First-principles data

fcc elemental lead was studied in DFT (PBEsol), where its mean atomic volume equals 29.9 A^3/atom. Measurements on it find a volume of 30.32 Å³/atom (diffraction).

β-cristobalite silicon(IV) oxide (space group I-42d) (+2% uniaxial strain parallel to [001]) was studied in DFT (PBEsol), where its hole effective mass (harmonic mean over directions) equals 3.185 m_0, its elastic strain energy equals 1.501 meV atom⁻¹ and its σ (uniaxial, tension positive) equals 1.567 GPa.

Within SCAN, WGeSi (space group Fdd2) (on the lattice of TiGeSi) is found to have a calculated energy gap of 0.00 eV.

Within DFT (PBEsol), HgZnS2 (space group P63mc) (remark: without LO-TO splitting) is found to have an ω_max(Γ) of 331 1/cm.

HfTaVC2 (space group R3m) was studied in DFT (PBEsol) (remark: without LO-TO splitting), where its ω_max(Γ) equals 669 1/cm.

ilmenite-type magnesium titanium trioxide was studied in optB88-vdW, where its calculated energy gap equals 3.64 eV. Experiment gives it a band gap of 3.7 eV (298 K).

Within WC, LiBaAs (space group P-6m2) (at 0.5 GPa) is found to have a calculated min. direct gap of 0.481 eV.

HfZrN2 (space group P4/nmm) was studied in DFT (PBEsol), where its heat of formation equals -1.90 eV per atom.

Within PET-OMAD-S (machine-learned potential), Si2N2O (space group Cmc21) is found to have a VRH shear modulus G of 97.02 GPa, an E_Hill of 232.2 GPa, a Poisson's ratio ν_H in the Hill approximation of 0.196, a longitudinal acoustic velocity (polycrystalline average) of 9.620 km s⁻¹, an aggregate shear-wave velocity V_S of 5.913 km s⁻¹ and a Debye temperature from elastic constants of 848.8 K. Measurements on Si2N2O (Cmc21) find a shear modulus of 100 GPa (ceramic, extrapolated to zero porosity, MgO additive, ultrasonic phase comparison), a Young's modulus of 222 GPa (ceramic, hot pressed with 5 wt% MgO, 99% dense) and a Poisson's ratio of 0.2 (ceramic, hot pressed with 5 wt% MgO, 99% dense).

tetragonal GeS2 (space group I-42d) was studied in DFT (PBEsol), where its crystallographic density D_x equals 3.238 g/cc, its mean nearest-neighbour distance equals 2.229 Å, its cell parameter a equals 5.580 Å, its lattice parameter c equals 9.009 Å and its average of the 2 shortest interatomic distances from the S site equals 2.229 Å. Experimentally, it has a = 5.48, c = 9.14 Å (II). Experimentally, GeS2 (orthorhombic, Fdd2) has a density of 3.01 g/cm³.

rock-salt BaSe (space group Fm-3m) (-1% biaxial strain in the (001) plane) was studied in SevenNet-0+D3(BJ) (machine-learned potential), where its elastic strain energy equals 2.306 meV atom⁻¹ and its mean biaxial stress (tension positive) equals -1.068 GPa.

Within DFT (PBEsol), Sc4Cu3Au (space group Im-3m) is found to have an average DOS within approximately ±0.4 eV of the Fermi level of 0.816 states/eV per atom and a largest normal-mode wavenumber at the simulation cell's Brillouin-zone center of 247.3 1/cm.